DFT results

| Formula | Symmetry | System | Functional | Remark | Result | expt. |
|---|---|---|---|---|---|---|
| ordered Sc0.8Al0.2N | Immm, No. 71 | - | r2SCAN meta-GGA | - | formation energy per atom -1.99 eV per atom | - |
| scandium bismuth oxide (ScBiO3) | R3c, No. 161 | Pb incorporated on the Sc sublattice, 1 in 6 | PET-OMat-S (machine-learned potential) | - | substitution energy 7.32 eV | - |
| lithium copper bromide (LiCuBr2) | P-4m2, No. 115 | two-dimensional (2D) nanosheet, 1 layer | PBE+D3(BJ) | - | nearest-neighbor distance averaged over all atoms 2.488 Å; thickness d from the bottommost to the topmost atom 2.903 Å; cell parameter a 4.041 Å | - |
| ordered W0.5Mo0.5 | Imma, No. 74 | (001) surface plane, 17.8 Å film | DFT-LDA | - | density of electronic states g(E) within roughly 0.2 eV on either side of the Fermi level 0.659 states/eV per atom | - |
| indium aluminum phosphide (InAl2P3) | Imm2, No. 44 | (010) surface plane, 5.9 Å film | DFT (PBEsol) | - | ionization energy 5.56 eV | - |
| rock-salt KCl | Fm-3m | (110) surface, 13.5 Å film | DFT (PBE) | - | electron affinity χ 1.46 eV | KCl (Fm-3m): electron affinity = 0.6 eV (published photoelectric threshold minus luminescence-excitation gap) |
| Pt6Li3Pd | Pm | - | LAK | doubtful: it includes the strain energy of another functional's geometry | formation energy per atom -0.38 eV per atom | - |
| titanium vanadium oxide (TiVO4) | P1, No. 1 | - | DFT (PBEsol) | - | cell parameter a 4.558 Å; unit-cell edge length b 5.394 Å; cell length c 5.412 Å | - |